Computed values

Formula; Symmetry; System; Theory; Remark; Calculated E_gap [eV]; measured
TiBi4; Ibam; -; HSE06+D3(BJ); -; 0.00; -
Ga5AlSb3As3; P3m1; -; revPBE0; doubtful; 0.93; -
NaSrSb; P63/mmc; -; HSE12; -; 0.47; -
Cs5AuO2Te; P4/mmm; uniaxially strained by -1.5% along [001]; PBEsol; -; 1.21; -
ordered GeSe0.25Te0.75; Pm; uniaxially strained by -0.8% along [100]; evGW0@r²SCAN; -; 0.27; -
PbZn3Se3Te; Pmm2; in the PbCd3Se3Te lattice; TM; -; 1.19; -
SrSbS4; P-1; +1.5% biaxial strain in the (001) plane; PBEsol; -; 0.69; -
Ba2AgLiTe2F2; P-4m2; strained +6.75% in shear between [001] and [100]; HSE06; -; 2.91; -
TiRu2Al5; Pmmm; -; HSE06; -; 0.00; -
Hg3ZnSTe3; R3m; -; PBEsol; doubtful: the gap is so narrow that the bands may be crossed or inverted; 0.04; -
TiTa15; Pm-3m; -; HSE06; -; 0.00; -
La5Cd2Sn; I4/mcm; on the lattice of La5Zn2Sn; LDA; -; 0.00; -
L12 FePd3; -; uniaxially strained by -1.6% along [110]; PBEsol+SOC; -; 0.00; unstrained FePd3 (Pm-3m): band gap 0 eV (a metal, no gap)
FeMn3Ni3; P1; -; HSE06; -; 0.00; -
GdSc2ZnN; P4/mmm; -; LDA+U; -; 0.00; -
N (nitrogen); P42/mnm; at p = 4 GPa; DD-PBE0; -; 11.78; N2 (Pa-3): optical gap 8.5 eV (film, 6 K, VUV absorption)